## Heusler AlCo2Ti
rVV10 results
elastic constant C12: 132.9 GPa
elastic constant C44: 120.6 GPa
largest spin moment on one atom: 0.620 μB
Poisson's ratio (Hill average): 0.270
longitudinal speed of sound in a polycrystal: 6.988 km/s
transverse speed of sound in a polycrystal: 3.921 km/s
lab value: ordered moment 0.35 μB (for Co)

## TlCoRhTi [No. 216]
r2SCAN results
elastic constant C12: 139.5 GPa
elastic constant C44: 72.93 GPa
largest spin moment on one atom: 1.495 μB
Poisson's ratio (Hill average): 0.351
longitudinal speed of sound in a polycrystal: 4.569 km/s
transverse speed of sound in a polycrystal: 2.187 km/s